DFT results

Compound  Space group  Functional  Remark  Result  experimental value
Al12 Li4 Mg12 Zr1  I$\bar{4}$3m  DFT (r2SCAN)  -  D$_{calc}$ 2.21 g cm⁻³; decomposition energy ΔE$_{d}$ (compound minus competing phases) 25 meV atom⁻¹; cohesive energy (E$_{coh}$) 2.72 eV atom⁻¹; N(E$_{F}$) 0.30 per eV per atom  -
Cs2 Hg1 Sn1  P3$_{1}$21  DFT (r2SCAN)  -  volume 50.0 Å³/atom  -
Cs1 F6 Pd2 Rb1  P4/mmm  r²SCAN+rVV10  -  D$_{calc}$ 5.66 g cm⁻³; decomposition energy ΔE$_{d}$ (compound minus competing phases) -2 meV atom⁻¹; cohesive energy (E$_{coh}$) 3.76 eV atom⁻¹  -
Cl2 Cs1 Cu2 I1  Cmcm  r²SCAN+rVV10  -  volume 27.6 Å³/atom  -
Ca1 Mg1 N4 Si2  Pc  DFT (r2SCAN)  -  volume 11.6 Å³/atom  -
Cl6 Cr1 Mn1 Rb1  R3  DFT-PBE  -  net magnetization 0.89 μB/atom  -
Cl2 F2 K1 Mn1  P4/mmm  r²SCAN+U  -  largest atomic magnetic moment 3.55 μB; saturation magnetic polarisation J$_{s}$ 0.38 T; modulus of the electron spin polarization P(E$_{F}$) 100 %; energy of the lowest non-ferromagnetic order relative to the ferromagnetic state 10 meV per magnetic atom  -
Ir1 K2 O6 Ti1  Fm$\bar{3}$m  r²SCAN+U  -  D$_{calc}$ 5.83 g cm⁻³; N(E$_{F}$) 0.115 per eV per atom  -
Be2NF  Ima2  DFT-PBE  -  E$_{f}$ -1.77 eV atom⁻¹  -
Cs1 Ga2 In1 Rb1  I4/mmm  DFT (r2SCAN)  -  decomposition energy ΔE$_{d}$ (compound minus competing phases) 13 meV atom⁻¹  -
F8 Ni1 V1  Pc  r²SCAN+U  the magnetic order is undecided  net magnetization 0.10 μB/atom  -
F4 Li1 Ni1  P$\bar{4}$2$_{1}$m  hybrid DFT (HSE06)  -  calculated bandgap 3.63 eV  -
manganese orthoborate  R$\bar{3}$  r²SCAN+U  -  largest atomic magnetic moment 4.29 μB; saturation magnetic polarisation J$_{s}$ 0.00 T; energy of the lowest non-ferromagnetic order relative to the ferromagnetic state -64 meV per magnetic atom  -
Li2 Mn1 N2  Ibam  r²SCAN+rVV10  -  E$_{f}$ -0.67 eV atom⁻¹  -
elpasolite Cs2NaLaCl6  Fm-3m  hybrid DFT (HSE06)  -  E$_{f}$ -2.32 eV atom⁻¹  formation enthalpy = -2391 kJ/mol, or -2.478 eV/atom (ideal cryolite (elpasolite), cubic, single crystal, 298 K, solution calorimetry with thermochemical cycle)
TiFeAs  P4/nmm  DFT (r2SCAN)  -  largest atomic magnetic moment 2.63 μB; saturation magnetic polarisation J$_{s}$ 0.00 T; modulus of the electron spin polarization P(E$_{F}$) 0.0 %; energy of the lowest non-ferromagnetic order relative to the ferromagnetic state -34 meV per magnetic atom  -